compound	space group	method	volume [Å^3/atom]	observed
Sc$_{6}$Se$_{5}$	P$\bar{3}$m1	r2SCAN meta-GGA	21.1	-
Li$_{5}$Au$_{6}$Ge	Immm	r2SCAN meta-GGA	15.2	-
YVO4	I41/amd	r2SCAN meta-GGA	13.3	volume 13.28 Å³/atom (diffraction)
In$_{4}$AsSe$_{3}$	I4/mmm	r²SCAN+rVV10	24.0	-
MgZnS$_{2}$	Pna2$_{1}$	r²SCAN+rVV10	20.9	-
CaSnI$_{4}$	C2/m	HSE06 hybrid DFT	46.0	-
Ni$_{2}$Se	Cmcm	r2SCAN meta-GGA	16.0	-
ZnAlSbTe	R3m	r²SCANh	28.9	-
α-quartz GeO$_{2}$	P3$_{1}$21	HSE06 hybrid DFT	14.1	volume 13.54 Å³/atom (298 K, diffraction)
Lu$_{3}$CuO$_{6}$	P$\bar{1}$	r²SCAN+U+rVV10	12.1	-
Fe2CoAl	P4/nmm	r2SCAN meta-GGA	11.7	-
Hf$_{5}$Ru$_{3}$	P4/mmm	r2SCAN meta-GGA	17.9	-